DFT results

formula, symmetry, case, theory, remark, result, observed
monoclinic BiAsO3, P21/m, -, r2SCAN, -, volume 14.5 Å³ per atom, -
rhombohedral CaRuCuGa, R3m, -, r2SCAN, -, density 5.81 g/cm³; cohesive energy 3.94 eV/atom; states at Fermi level 0.501 per eV per atom, -
tetragonal Ti2PtCu, I4/mmm, -, r2SCAN, -, energy of formation -0.54 eV per atom, -
orthorhombic LuBS3, Pna21, -, PBE, -, density 5.00 g/cm³; energy above competing phases 91 meV/atom; cohesive energy 5.06 eV/atom, -
orthorhombic Al2CrS4, I222, -, HSE06, -, theoretical band gap 1.95 eV, -
orthorhombic ZrTaCoB6, Pmma, -, r2SCAN, -, shear modulus 211 GPa; Young's modulus 506 GPa, -
hexagonal Lu2AlBi3, P63/mcm, -, r2SCAN, -, volume 32.1 Å³ per atom, -
trigonal AuIn2SnP3, P3m1, -, r2SCAN+rVV10, -, bulk modulus 62 GPa, -
tetragonal ThIrPd, I4/mmm, -, r2SCAN, -, density 14.54 g/cm³; cohesive energy 6.66 eV/atom; states at Fermi level 0.328 per eV per atom, -
half-Heusler LiCdP, F-43m, -, r2SCAN, -, net moment 0.00 μB per atom, -
monoclinic Li5CSe2, C2/m, -, PBEsol, -, volume 15.9 Å³ per atom, -
Y4In2O, I4/mmm, -, r2SCAN, -, volume 25.2 Å³ per atom, -
CsRbPa2Se6, Fm-3m, -, r2SCAN, -, density 5.74 g/cm³, -
Li3CaSiN3, P-1, -, HSE06, -, theoretical band gap 3.98 eV, -
RbAgTe, P63/mmc, -, PBE, -, volume 35.8 Å³ per atom, -
monoclinic LiMgVF7, C2, element: Li, r2SCAN+U, -, "mean binding energy of the Li 5.45 eV per atom; mean voltage for removing all the Li 5.45 V; swelling with the Li, against the emptied crystal -3.2 %; energy above rivals with all the Li removed 89 meV per atom; mean voltage of taking out all its Li 5.45 V", -
tetragonal Mn4CuGa3, I4/mmm, -, r2SCAN, the magnetic order is undecided, largest atomic moment 3.70 μB; magnetisation 0.00 T; size of the spin polarisation at Fermi level 0.0 %; lead of parallel spins over the best other order -1 meV per magnetic atom, -
NaAlH4, I41/a, -, r2SCAN, -, energy to give off H2 0.32 eV per molecule; mass that the first step gives off as H2 2.24 %, -
hexagonal TaV3B8, P6/mmm, "ion: B, by: vacancy, directions: 1", a learned potential (on structures that it relaxed and DFT didn't), -, "migration barrier for B by vacancies, by a learned potential 1.23 eV", -
cubic Ca3CdS4, Pm-3m, -, r2SCAN+rVV10, -, volume 22.1 Å³ per atom, -
Sb2O5, C2/c, -, r2SCAN+rVV10, -, density 6.73 g/cm³; energy above competing phases -137 meV/atom; cohesive energy 4.33 eV/atom, "density 6.7 g/cm³, cohesive energy 4.2 eV per atom"
trigonal PrIrPtB, P3212, -, PBE, -, volume 17.2 Å³ per atom, -
orthorhombic Li2V2O5(SO4), Fmm2, non-spin-polarized, r2SCAN+U, -, density 2.67 g/cm³, -
orthorhombic PoO2 (polonium dioxide), Pbcn, non-spin-polarized, r2SCANh, -, volume 15.6 Å³ per atom, PoO2 (Fm-3m): volume 14.93 Å³/atom (diffraction)